First-principles data

VMn₂Cs₃O₆ [#2]
functional: r2SCAN
net magnetization: 0.50 μB per atom

cesium peroxide [#71]
functional: SevenNet-l3i5 (machine-learned potential)
atomic volume: 27.7 Å³ per atom
lab value: volume = 26.11 Å³/atom (diffraction)

Cd₃Ni₄Ge₃ [#10]
functional: r2SCAN
remark: doubtful: it includes the strain energy of another functional's geometry
E_form: -0.11 eV atom⁻¹

FeMnLaGe₂ [#119], +1.5% strain applied along the [110] axis
functional: PBE
remark: doubtful
atomic volume: 18.3 Å³ per atom

AlMn₃C [#221], ferromagnetic configuration
functional: PBE
net magnetization: 0.80 μB per atom
lab value: AlMn3C (Pm-3m): saturation moment per atom = 0.756 μB

AlBaBO₃F₂ [#190], (0001) plane strained biaxially by -1.5%
functional: PET-OMAD-S (machine-learned potential)
energy relative to the unstrained structure: 3.398 meV/atom
direction-averaged in-plane stress σip (positive for tension): -3.127 GPa

GeSiO₄ [#187], under 8 GPa pressure
functional: r2SCAN
remark: doubtful
hole eff. mass (directional harmonic avg.): 1.817 mₑ

ZrCu [#166]
functional: MEAM (force field)
atomic volume: 18.1 Å³ per atom

rhombohedral barium titanate
functional: PBE
calculated smallest direct gap: 3.086 eV
lab value: BaTiO3 (tetragonal, P4mm): smallest direct gap = 3.13 eV (single crystal, 298 K, from k^2 extrapolation, optical absorption edge)

corundum-type Ta₂Mg₄O₉
functional: PBEsol
E_form: -2.93 eV atom⁻¹

Ti₂ScYO₆ [#164]
functional: MACE-MPA-0 (machine-learned potential)
softest optical mode frequency at q = 0 (negative if unstable): 81.52 cm^-1

NiFe [P4mm], started as P4mm
functional: PBE
unit-cell edge length a: 2.506 Å
cell length c: 10.88 Å
crystallographic density Dx: 8.357 g/cm3
average nearest-neighbour interatomic distance: 2.505 Å
shortest Ni nearest-neighbor distance: 2.505 Å
lab value: NiFe (tetrataenite, P4/mmm): density = 8.28 g/cm³

silica [#40], (100) plane strained biaxially by -2%
functional: PBEsol
unit-cell edge length a: 8.381 Å
b lattice parameter: 8.683 Å
cell length c: 4.927 Å
crystallographic density Dx: 2.226 g/cm3
average nearest-neighbour interatomic distance: 1.619 Å
shortest Si–neighbor distance in the first coordination shell: 1.619 Å
lab value: unstrained SiO2 (amorphous, fused quartz fiber): density = 2.2 g/cm³

hcp copper, under 3 GPa pressure
functional: r2SCAN
electronic density of states near the Fermi level (within about 0.2 eV): 0.296 states/eV per atom

Ti₄Ge₃C [#215]
functional: LDA
remark: doubtful: the cell is unstable against strain in DFT
C11: 87.65 GPa
C12: 94.50 GPa
C44: -47.16 GPa

GaInSeS [#156], under 4 GPa pressure
functional: HSE06
calculated bandgap: 1.57 eV